Simulation summary

Calculations on MgMn4O8 (Pc) with HSE06 yield a calculated band gap of 2.1 eV.

Calculations on orthorhombic La<sub>5</sub>NiTe<sub>2</sub> (#55) with r2SCAN+rVV10 yield a calculated band gap of 0.0 eV.

With HSE06, we obtain for rhombohedral TlInO<sub>2</sub> (#166) a calculated band gap of 1.4 eV.

Calculations on Pd9Cu2Sb (P4/mmm) with r2SCAN yield a calculated band gap of 0.0 eV.

With HSE06, we obtain for rhombohedral Na<sub>3</sub>Y<sub>3</sub>PaSe<sub>8</sub> (#166) a calculated band gap of 1.9 eV.

With r2SCAN, we obtain for tetragonal Sc<sub>2</sub>ZrP<sub>2</sub> (#127) a calculated band gap of 0.0 eV.

With HSE06, we obtain for triclinic C<sub>11</sub>H<sub>18</sub>N<sub>2</sub>Sn (#2) a calculated band gap of 3.9 eV.

Calculations on trigonal CaPtRhO<sub>6</sub> (#163) with HSE06 yield a calculated band gap of 0.2 eV.

Calculations on monoclinic Ag<sub>3</sub>RhF<sub>6</sub> (#12) with HSE06 yield a calculated band gap of 2.7 eV.

With HSE06, we obtain for monoclinic Ni<sub>5</sub>Pt (#12) a calculated band gap of 0.0 eV.

With HSE06, we obtain for r-BN (R3m) a calculated band gap of 5.4 eV. Experiment gives it an optical gap of 5.95 eV (3-layer polytype, 8 K, micro-photoluminescence).

Calculations on trigonal Pt<sub>2</sub>Ga<sub>3</sub> (#164) with r2SCAN yield a calculated band gap of 0.0 eV.

Calculations on orthorhombic Rb<sub>2</sub>ZrSeS<sub>2</sub> (#63) with r2SCAN+rVV10 yield a calculated band gap of 1.9 eV.

Calculations on monoclinic Ba<sub>2</sub>YAlO<sub>5</sub> (#14) with r2SCAN yield a calculated band gap of 4.5 eV.

With r2SCAN, we obtain for skutterudite NiSb<sub>3</sub> a calculated band gap of 0.0 eV.

Calculations on orthorhombic La<sub>3</sub>AgGa (#63) with r2SCAN yield a calculated band gap of 0.0 eV.

With HSE06, we obtain for trigonal Cd<sub>3</sub>Te<sub>2</sub>S (#156) a calculated band gap of 1.0 eV.

With r2SCAN, we obtain for LaPdAuSn (P63mc) a calculated band gap of 0.0 eV.

Calculations on tetragonal Ba<sub>2</sub>Ir<sub>3</sub>PdSb<sub>4</sub> (#115) with r2SCAN yield a calculated band gap of 0.0 eV.

With r2SCAN+U, we obtain for tetragonal Sr<sub>2</sub>CrTaO<sub>6</sub> (#87) a calculated band gap of 2.7 eV.

With HSE06, we obtain for spinel Sn3N4 (Fd-3m) a calculated band gap of 1.6 eV. Measurements on it find a band gap of 1.55 eV (γ, spinel).

With HSE06, we obtain for cubic CoRhZnSn (#216) a calculated band gap of 0.0 eV.

Calculations on Ac2K2S6U (C2/m) with r2SCAN+rVV10 yield a calculated band gap of 0.8 eV.

With HSE06, we obtain for monoclinic (NH<sub>4</sub>)<sub>2</sub>NbOF<sub>5</sub> (#15) a calculated band gap of 6.4 eV.